Measurements on unstrained Ag (Fm-3m) find a volume of 17.06 Å³/atom (diffraction). r²SCAN gives elemental silver (R-3m) (-3% uniaxial strain along [1-100]) a volume of 17.2 Å³ per atom.

PET-MAD-S 1.6 (machine-learned potential) predicts that rubidium fluoride (Fm-3m) (+2% uniaxial strain along [110]) has an energy relative to the unstrained cell of 0.577 meV/atom and a uniaxial stress, positive in tension of 0.462 GPa.

PBE+D3(BJ) predicts that LiHO (Pmc2_1) has a theoretical band gap of 4.66 eV.

PBEsol gives CdSiCSe (P3m1) a density of 4.913 g/cm³, a mean distance to the nearest neighbour of 2.051 Å, a lattice constant a of 3.735 Å, a lattice constant c of 6.477 Å and a mean distance from the Se site to its 3 nearest neighbours of 2.512 Å.

PBE gives ZnAl6SiN8 (Pm) (-1.5% biaxial strain in the (010) plane) an energy relative to the unstrained cell of 5.713 meV/atom and a mean in-plane stress, positive in tension of -5.747 GPa.

PBEsol predicts that FeMnAs (P4_2/nmc) (on the lattice of LiMnAs) has a mean distance to the nearest neighbour of 2.527 Å and a mean distance from the Fe site to its 10 nearest neighbours of 2.769 Å.

MACE-MPA-0 (machine-learned potential) predicts that TiWO5 (Pmn21) has a shear modulus (Hill average) of 59.46 GPa, a Young's modulus (Hill average) of 157.1 GPa, a Poisson's ratio (Hill average) of 0.321, a longitudinal speed of sound in a polycrystal of 6.470 km/s, a transverse speed of sound in a polycrystal of 3.321 km/s and an elastic Debye temperature of 462.6 K.

HSE06@PBE predicts that a sheet of zirconium(IV) sulfide has an ionization potential of 7.47 eV.

TASK gives nickel(II) stannate (R-3) a net magnetic moment of 0.00 μB per atom.

PET-OMat-S (machine-learned potential) predicts that InTlNSb (P3m1) (remark: without LO-TO splitting) has a highest zone-center phonon frequency of 472 cm⁻¹.

PBEsol gives Fe2PtPd (P4/mmm) (-2% biaxial strain in the (100) plane) a theoretical band gap of 0.00 eV.

r²SCAN gives VWN2 (Pmn2_1) (+3% biaxial strain in the (001) plane) a volume of 11.6 Å³ per atom.

PET-OMAD-S (machine-learned potential) predicts that Al4P2BiSb (Pmm2) has a lowest optical phonon at the zone centre (negative if imaginary) of 50.81 cm⁻¹.

mBJ gives scheelite-type PbWO4 (I41/a) (at 6 GPa) a mean electron effective mass of 1.36 electron masses.

In experiments on Ir (fcc, Fm-3m), the density is 22.5 g/cm³ (293 K). PBEsol predicts that hcp Ir (P63/mmc) has a density of 22.56 g/cm³, a mean distance to the nearest neighbour of 2.708 Å, a lattice constant a of 2.721 Å, a lattice constant c of 4.411 Å and a mean distance from the Ir site to its 12 nearest neighbours of 2.715 Å.

rigid-ion Morse (force field) predicts that ordered Sn0.5Si0.5O2 (Cmmm) (+1.2% biaxial strain in the (010) plane) (remark: without LO-TO splitting) has a highest zone-center phonon frequency of 918 cm⁻¹.